r2SCAN run on ScP [F-43m] finished: formation energy per atom = -1.2 eV per atom [measured: ScP (Fm-3m): formation enthalpy = -343 kJ/mol (298 K, Knudsen effusion at 1767-2209 K)]
PBEsol run on La2BiTe [I41/amd] finished: formation energy per atom = -1.4 eV per atom
r2SCAN+rVV10 run on LiSn3 [I4/mmm] finished: formation energy per atom = -0.1 eV per atom
HSE06 run on BaSrZrSnO6 [F-43m] finished: formation energy per atom = -2.8 eV per atom
r2SCAN run on Cu2BeSiSe4 [I-42m] finished: formation energy per atom = -0.5 eV per atom
r2SCAN+U run on NiTa2O6 [P42/mnm] finished: formation energy per atom = -2.8 eV per atom
r2SCAN run on Ta3Ga2 [P4/mbm] finished: formation energy per atom = -0.4 eV per atom
r2SCAN+rVV10 run on CsDyW2O8 [C2/c] finished: formation energy per atom = -2.8 eV per atom
r2SCAN run on Heusler LiAg2In finished: formation energy per atom = -0.2 eV per atom
HSE06 run on MgZnSeS [P3m1] finished: formation energy per atom = -1.2 eV per atom
LDA run on Hf3Te4 [C2/m] finished: formation energy per atom = -0.8 eV per atom
r2SCAN run on K2NiAs2 [Cmcm] finished: formation energy per atom = -0.5 eV per atom